Formula & Space group & System & experiment & Method & Remark & Highest phonon wavenumber at q = 0 (without LO–TO splitting) [1/cm] \\
\hline
WPtAg & P4/nmm & -2.4% isotropic strain within the (001) plane & - & PBEsol & without LO-TO splitting & 222 \\
La2Pd2O3N & Fmmm & - & - & MACE-MPA-0 (machine-learned potential) & without LO-TO splitting & 637 \\
rock-salt ZnO & - & under uniaxial strain of +1% in the [001] direction & unstrained ZnO (P63mc): highest zone-centre phonon = 551.7 cm⁻¹ (single crystal, 10 K, inelastic neutron scattering) & r2SCAN & without LO-TO splitting & 253 \\
Cu3O & P-31m & - & - & HSE06 & without LO-TO splitting & 439 \\
TiRhCu2 & I4/mmm & - & - & PBEsol & without LO-TO splitting & 263 \\
Ag2TeI6 & P-31m & - & - & r2SCAN+D3(BJ) & without LO-TO splitting & 151 \\
TaNiCu2 & P4mm & - & - & MACE-MPA-0 (machine-learned potential) & doubtful: it relaxed to a cell whose proportions differ from the given one's by over 8%; without LO-TO splitting & 211 \\
PdPtSn2S8 & P-1 & - & - & HSE06+D3(BJ) & without LO-TO splitting & 361 \\
La2ZnAl3 & R-3m & cell parameters taken from Sc2ZnAl3 & - & HISS & without LO-TO splitting & 451 \\
AgSbS & Pmn21 & - & - & r2SCAN & without LO-TO splitting & 325 \\
Ti2S & P63/mmc & - & - & r2SCAN & without LO-TO splitting & 358 \\
TlZnInI2Br4 & C2 & - & - & PET-OMAD-S+D3(BJ) (machine-learned potential) & without LO-TO splitting & 188 \\